First-principles data

As<sub>2</sub>Cl<sub>2</sub>K<sub>3</sub>Sb (Fmm2), under an applied pressure of 3 GPa | MACE-MPA-0 (machine-learned potential) | volume: 27.9 Å³/atom
fluorite-type cobalt disilicide (Fm-3m), -1% isotropic strain within the (001) plane | PW91 | volume: 12.9 Å³/atom [experimental value: unstrained CoSi2 (Fm-3m): volume 12.87 Å³/atom (diffraction)]
zinc-blende cadmium telluride (F-43m), uniaxial strain ∥ [110]: +1.2% | PET-OMat-S+D3(BJ) (machine-learned potential) | volume: 34.8 Å³/atom [experimental value: unstrained CdTe (F-43m): volume 34.01 Å³/atom (diffraction)]
GeO<sub>6</sub>Si<sub>2</sub> (C2) | rigid-ion Morse (force field) | volume: 13.7 Å³/atom
AsMgNa (P4/nmm), -0.75% isotropic strain within the (001) plane | DFT-PBEsol | volume: 22.6 Å³/atom [experimental value: unstrained AsMgNa (P4/nmm): volume 23.26 Å³/atom (diffraction)]
zinc germanium nitride (R3m), under an applied pressure of 7.5 GPa | DFT-PBEsol | volume: 11.1 Å³/atom [experimental value: ZnGeN2 (Pna21) at ambient pressure: volume 11.40 Å³/atom (diffraction)]
BeCd<sub>3</sub>SeTe<sub>4</sub>Zn (C222) | PET-OMat-S (machine-learned potential) | volume: 30.6 Å³/atom
S<sub>7</sub>SeSn<sub>4</sub> (R3m) | PET-MAD-S 1.6 (machine-learned potential) | volume: 24.0 Å³/atom
Mg7Li (P-6m2), -1.5% biaxial strain in the (0001) plane | DFT-PBEsol | volume: 21.5 Å³/atom
HfSi<sub>4</sub>Ta (P2/c) | DFT-PBEsol | volume: 15.0 Å³/atom
ZrCrN2 (P4/mmm) | DFT (LDA) | volume: 10.3 Å³/atom
As<sub>2</sub>In<sub>4</sub>PSb (Aem2) | GFN1-xTB (tight binding) | volume: 29.1 Å³/atom
Ag<sub>5</sub>Au<sub>3</sub> (Pm), uniaxial strain ∥ [100]: -2% | EAM (force field) | volume: 16.9 Å³/atom
GeSi<sub>3</sub>Ti<sub>4</sub> (P2/m) | DFT-PBE | volume: 15.1 Å³/atom
AlHf<sub>4</sub>N<sub>3</sub> (P6<sub>3</sub>/mmc), +1.5% isotropic strain within the (0001) plane | PET-MAD-S 1.6 (machine-learned potential) | volume: 13.8 Å³/atom
GaIn<sub>2</sub>N<sub>3</sub> (Cm) | DFT-PBEsol | volume: 14.0 Å³/atom